Simulation summary

We ran GFN1-xTB (tight binding) on SiSn [P63mc] (under biaxial strain of +0.5% in the (0001) plane) (remark: without LO-TO splitting) and found that its maximum zone-center phonon frequency (no LO-TO splitting) is 359 cm^-1.
We ran PET-MAD-S 1.6+D3(BJ) (machine-learned potential) on zinc-blende InSb [F-43m] (remark: without LO-TO splitting) and found that its maximum zone-center phonon frequency (no LO-TO splitting) is 179 cm^-1. Measurements on it find a highest zone-centre phonon of 180 cm⁻¹ (zinc blende, Raman spectroscopy).
When Mo2CrN3 [R-3c] is calculated with MACE-MPA-0 (machine-learned potential) (remark: without LO-TO splitting), the maximum zone-center phonon frequency (no LO-TO splitting) is 623 cm^-1.
We ran DFT-LDA on CuPt-ordered InGaSb2 (remark: without LO-TO splitting) and found that its maximum zone-center phonon frequency (no LO-TO splitting) is 217 cm^-1.
When WTiS2Se2 [P-6m2] is calculated with GFN1-xTB (tight binding) (remark: without LO-TO splitting), the maximum zone-center phonon frequency (no LO-TO splitting) is 435 cm^-1.
We ran GGA-PBE on Zn2TeSe [P-4m2] (under biaxial strain of -1% in the (100) plane) (remark: without LO-TO splitting) and found that its maximum zone-center phonon frequency (no LO-TO splitting) is 186 cm^-1.
We ran PET-MAD-S 1.6 (machine-learned potential) on YNbCu2Si4 [P4mm] (remark: without LO-TO splitting) and found that its maximum zone-center phonon frequency (no LO-TO splitting) is 357 cm^-1.
We ran PET-OMat-S (machine-learned potential) on Ta2As3P [Cm] (ε = +2% along [001], all other strain components zero) (remark: without LO-TO splitting) and found that its maximum zone-center phonon frequency (no LO-TO splitting) is 311 cm^-1.
We ran PET-MAD-S 1.6 (machine-learned potential) on Zr6CN3 [R3] (remark: without LO-TO splitting) and found that its maximum zone-center phonon frequency (no LO-TO splitting) is 566 cm^-1.
We ran GGA-PBEsol on InGaO3 [R3c] (uniaxially strained by +4.5% along [0001]) (remark: without LO-TO splitting) and found that its maximum zone-center phonon frequency (no LO-TO splitting) is 612 cm^-1.
When CO2 [C2221] is calculated with PET-OMAD-S (machine-learned potential) (remark: without LO-TO splitting), the maximum zone-center phonon frequency (no LO-TO splitting) is 1234 cm^-1. As measured, CO2 (alpha-CO2 (cubic), Pa-3) has a highest zone-centre phonon of 2344 cm⁻¹ (film, 65 K, infrared transmission spectroscopy).
We ran MACE-MPA-0 (machine-learned potential) on MgZn5O6 [Cm] (remark: without LO-TO splitting) and found that its maximum zone-center phonon frequency (no LO-TO splitting) is 549 cm^-1.